Simulation summary

1. Pd2Si (palladium silicide) (P63/mmc), under 4.5 GPa: AM05 electronic DOS in a window of about ±0.2 eV centered on the Fermi energy 0.436 states/eV per atom
2. Ga4TeSeS2 (P3m1), -2% axial strain in the [1-100] direction: PET-OMAD-S+D3(BJ) (machine-learned potential) energy difference ΔE with respect to the unstrained lattice 2.374 meV/atom, uniaxial stress (+ tensile, − compressive) -1.725 GPa
3. Li3NbS4 (P-43m), at the lattice parameters of Li3CrS4: BLYP Voigt–Reuss–Hill shear modulus 6.55 GPa, Hill-averaged Young's modulus 16.74 GPa, elastic stiffness constant C11 32.78 GPa, elastic stiffness constant C12 2.41 GPa, elastic stiffness constant C44 3.43 GPa
4. InGaSe2 (P4/mmm), (001) biaxial strain, ε = +4.5%: PET-OMAD-S (machine-learned potential) lowest zone-center optical phonon frequency (negative if imaginary) -45.72 1/cm
5. CaAl2ZrO6 (P4/mmm): SCAN average volume per atom 9.7 Å3/atom
6. chalcopyrite silver gallium telluride: MACE-MPA-0 (machine-learned potential) average volume per atom 31.8 Å3/atom; vs measured: volume 29.51 Å³/atom (diffraction)
7. fcc silver: GFN1-xTB (tight binding) polycrystalline longitudinal sound velocity 3.905 km s⁻¹, aggregate shear-wave velocity VS 1.575 km s⁻¹, θD from elastic constants 199.4 K; vs measured: longitudinal speed of sound 3.7 km/s (isotropic material), transverse speed of sound 1.59 km/s (polycrystal, 293 K), Debye temperature 210 K (calorimetric, specific heat)
8. Sb2STe2 (R3m), under 3 GPa: PET-OMat-S+D3(BJ) (machine-learned potential) lowest zone-center optical phonon frequency (negative if imaginary) 60.22 1/cm
9. Ba2BiTaO6 (R-3), +1.6% biaxial strain in the (0001) plane: SevenNet-0+D3(BJ) (machine-learned potential) (remark: without LO-TO splitting) top zone-centre optical mode 737 1/cm
10. InGa2P2As (P3m1), at 6 GPa: DFT (r2SCAN) (remark: without LO-TO splitting) top zone-centre optical mode 388 1/cm
11. V2TaNbO8 (Immm), +0.8% axial strain in the [001] direction: SevenNet-0 (machine-learned potential) average volume per atom 11.7 Å3/atom
12. CdHgSSe (P3m1): DFT-PBE (remark: doubtful) Voigt–Reuss–Hill shear modulus 14.15 GPa, Hill-averaged Young's modulus 38.60 GPa, elastic stiffness constant C11 66.84 GPa, elastic stiffness constant C12 41.23 GPa, elastic stiffness constant C13 32.65 GPa, elastic stiffness constant C33 78.20 GPa
13. Hf3MoN2 (Amm2), +1.2% axial strain in the [001] direction: DFT-PBE computed energy gap 0.00 eV
14. Cr2Bi (I4/mmm): DFT-PBEsol (remark: doubtful) lowest zone-center optical phonon frequency (negative if imaginary) -102.8 1/cm
15. AgCu2Al (Fm-3m): DFT-PBEsol electronic DOS in a window of about ±0.2 eV centered on the Fermi energy 0.263 states/eV per atom, mean Fermi velocity ⟨vF⟩ 12.54 10⁵ m/s, Voigt–Reuss–Hill shear modulus 25.04 GPa, Hill-averaged Young's modulus 70.82 GPa, elastic stiffness constant C11 139.3 GPa, elastic stiffness constant C12 136.9 GPa
16. K2SeBr6 (potassium hexabromoselenate) (Fm-3m): DFT (r2SCAN) average volume per atom 32.1 Å3/atom; vs measured: volume 30.91 Å³/atom (diffraction)